{"compound": "ScSb3Se2Te4", "system": "sheet, +4.8% uniaxial strain in its plane, at right angles to a shortest lattice vector, other dimensions held", "method": "hybrid DFT (HSE06)", "calculated lowest direct band-gap energy E_dir [eV]": 1.512}
{"compound": "Ge3Si3N8", "space_group": "C2", "system": "-1% biaxial strain in the (010) plane", "method": "DFT-PBEsol", "calculated lowest direct band-gap energy E_dir [eV]": 2.925}
{"compound": "In2PI", "space_group": "P-6m2", "method": "HSE06@PBE", "calculated lowest direct band-gap energy E_dir [eV]": 0.817}
{"compound": "Ta2O5", "space_group": "Pmmn", "system": "-1.5% biaxial strain in the (001) plane, other dimensions held", "method": "HSE06@PBE", "calculated lowest direct band-gap energy E_dir [eV]": 4.811, "observed": "unstrained Ta2O5 (Amm2): band gap = 4.0 eV (powder, diffuse reflectance)"}
{"compound": "BaAlSiH", "space_group": "P3m1", "system": "-2.4% biaxial strain in the (0001) plane, other dimensions held", "method": "hybrid DFT (HSE06)", "calculated lowest direct band-gap energy E_dir [eV]": 1.930}
{"compound": "Ga2SeS", "space_group": "P-6m2", "system": "at 2 GPa", "method": "HSEsol", "calculated lowest direct band-gap energy E_dir [eV]": 1.974}
{"compound": "LiBSiO4", "space_group": "I-4", "method": "DFT (LDA)", "calculated lowest direct band-gap energy E_dir [eV]": 6.758}
{"compound": "PbTiO2S", "space_group": "P4/mmm", "method": "hybrid DFT (HSE06)", "calculated lowest direct band-gap energy E_dir [eV]": 0.919}
{"compound": "Cd3MgSe3Te", "space_group": "P3m1", "system": "+1.5% uniaxial strain along [11-20], other dimensions held", "method": "GLLB-SC", "calculated lowest direct band-gap energy E_dir [eV]": 1.528}
{"compound": "TiSnS4", "space_group": "P-3m1", "method": "optB86b-vdW", "calculated lowest direct band-gap energy E_dir [eV]": 0.561}
{"compound": "SnPS3", "space_group": "P21/c", "system": "+0.75% biaxial strain in the (001) plane", "method": "WC", "calculated lowest direct band-gap energy E_dir [eV]": 1.841}
{"compound": "c-hafnium dioxide", "method": "GW (G0W0@PBE)", "calculated lowest direct band-gap energy E_dir [eV]": 5.486, "observed": "HfO2 (monoclinic, P21/c): smallest direct gap = 5.61 eV (powder, 300 K, diffuse reflectance)"}